compound  space group  case  theory  remark  result  measured
ordered GaSb$_{0.25}$As$_{0.5}$P$_{0.25}$  P$\bar{4}$2m  (001) in-plane biaxial strain of +1%  PBE  -  energy relative to the unstrained cell 1.375 meV/atom; mean in-plane stress, positive in tension 0.985 GPa  -
antiperovskite SnSr$_{3}$O  -  -  r2SCAN  -  bulk modulus 49 GPa  -
ZnMg$_{5}$O$_{6}$  P2/m  -  RPBE  -  hole mass (harmonic mean over directions) 1.293 m_e  -
Ga4Al4P3As5  Pm  -0.8% uniaxial strain along [010]  PBEsol  -  longest distance from P to its first shell of neighbours 2.387 Å; mean transverse strain 0.189 %  -
GaInO$_{3}$  R3c  +4.5% strain along the [0001] axis, no transverse cell relaxation  HSE06@PBE  -  calculated smallest direct gap 2.978 eV  unstrained GaInO3 (β-Ga2O3 type, C2/m): band gap = 3.3 eV (approximate)
Cr$_{2}$HgRb$_{3}$Ge$_{2}$  Pmmn  -  PBE  -  formation energy 0.40 eV per atom  -
orthorhombic yttrium chromite  -  (001) in-plane biaxial strain of -1.5%  MACE-MPA-0 (machine-learned potential)  not the ground state  energy relative to the unstrained cell 5.244 meV/atom; mean in-plane stress, positive in tension -4.958 GPa  -
ordered Zr$_{0.2}$Ti$_{0.8}$N  I4/m  -  MACE-MPA-0 (machine-learned potential)  -  elastic constant C44 110.7 GPa; Poisson's ratio (Hill average) 0.265; longitudinal speed of sound in a polycrystal 8.626 km/s; transverse speed of sound in a polycrystal 4.878 km/s; elastic Debye temperature 745.0 K  -
Al3GaO6  R3  -  MACE-MPA-0 (machine-learned potential)  -  volume 9.0 Å³ per atom  -
PtSr$_{2}$O$_{2}$S$_{2}$  Imm2  -  PBEsol  doubtful  density of states within about 0.2 eV of the Fermi level 0.160 states/eV per atom  -
B2 MnNi  -  -  r2SCAN  -  volume 12.4 Å³ per atom  volume = 13.23 Å³/atom (diffraction)
PdMoGe  P$\bar{6}$2m  -  MACE-MPA-0 (machine-learned potential)  doubtful: it relaxed to a cell whose proportions differ from the given one's by over 8%  bulk modulus 200 GPa  -
Ru$_{3}$Pt  R$\bar{3}$m  -4.5% uniaxial deformation along [1$\bar{1}$00]  MACE-MPA-0 (machine-learned potential)  -  energy relative to the unstrained cell 45.80 meV/atom; uniaxial stress, positive in tension -22.37 GPa  -
Nb$_{2}$SrPb$_{3}$O$_{9}$  P$\bar{3}$m1  -  PBE  -  calculated smallest direct gap 2.688 eV  -
Ni$_{8}$PtCo$_{3}$  C2/m  -  PBE  -  density of states within about 0.4 eV of the Fermi level 1.368 states/eV per atom; spin polarisation near the Fermi level -69.68 %; largest spin moment on one atom 1.709 μB  -
Pb$_{2}$Th$_{3}$  P4/mbm  -  r2SCAN  -  volume 31.8 Å³ per atom  -
GaZnCuSb$_{2}$  Pmmm  -  LDA  doubtful  density of states at the Fermi level 0.441 states/eV per atom  -
CrLaGe$_{2}$  Cmcm  -  PBE  -  density of states within about 0.2 eV of the Fermi level 0.617 states/eV per atom; spin polarisation near the Fermi level -13.52 %; largest spin moment on one atom 3.067 μB  -
Sn2Si4C3Ge3  P3m1  -  r²SCAN+rVV10  -  density of states within about 0.4 eV of the Fermi level 0.163 states/eV per atom  -
HfNbTi2Si4  Pmmm  -  PET-OMat-S (machine-learned potential)  -  formation energy -0.46 eV per atom  -
barium iron niobate  P4/mmm  (110) in-plane biaxial strain of -1.6%  PBEsol  -  density of states within about 0.2 eV of the Fermi level 0.266 states/eV per atom; spin polarisation near the Fermi level -36.55 %; largest spin moment on one atom 3.175 μB; energy relative to the unstrained cell 5.932 meV/atom; mean in-plane stress, positive in tension -4.326 GPa  -
TiSiC$_{2}$  P6$_{3}$mc  -  PBE  -  hole mass (harmonic mean over directions) 0.680 m_e  -
ordered In$_{0.5}$Ga$_{0.5}$N  P3m1  +1% uniaxial deformation along [11$\bar{2}$0]  GFN1-xTB (tight binding)  -  volume 15.0 Å³ per atom  -
ordered PbS$_{0.25}$Se$_{0.75}$  R$\bar{3}$m  -1% uniaxial deformation along [11$\bar{2}$0]  PBEsol  -  lattice constant c 42.10 Å; density 8.254 g/cm³; mean distance to the nearest neighbour 3.010 Å; shortest distance from S to its first shell of neighbours 2.961 Å; longest distance from S to its first shell of neighbours 2.973 Å; mean transverse strain 0.325 %  -
Ca6CP2Te  P4/mmm  -  MACE-MPA-0 (machine-learned potential)  -  volume 30.1 Å³ per atom  -
zinc tungstate  P2/c  +1.5% uniaxial deformation along [100]  GLLB-SC  -  calculated band gap 4.74 eV  -
ordered Rb$_{0.75}$Na$_{0.25}$MgF$_{3}$  Im$\bar{3}$m  +2.25% biaxial strain parallel to (111), zero out-of-plane strain  PBE  -  energy relative to the unstrained cell 5.998 meV/atom; mean in-plane stress, positive in tension 3.267 GPa  -
AgIrMoTi  Pmm2  -  PET-OMat-S (machine-learned potential)  -  formation energy -0.06 eV per atom  -
PtSnS$_{2}$Se$_{2}$  -  two-dimensional crystal, isotropic in-plane strain of +1.6%  HSE06  doubtful: the k-points may have missed a band edge, or a crossing of bands  electron affinity 4.59 eV  -
BiMg$_{2}$Cl  R3m  -  PBEsol  without LO-TO splitting  highest zone-center phonon 255 cm⁻¹  -
ordered Si$_{0.5}$Ge$_{0.375}$Sn$_{0.125}$  Pm  -  HSE06  -  calculated band gap 0.60 eV  -
1T-platinum diselenide  -  (0001) in-plane biaxial strain of -4.5%  rev-vdW-DF2  doubtful: it relaxed to a cell whose proportions differ from the given one's by over 8%; without LO-TO splitting  highest zone-center phonon 230 cm⁻¹  -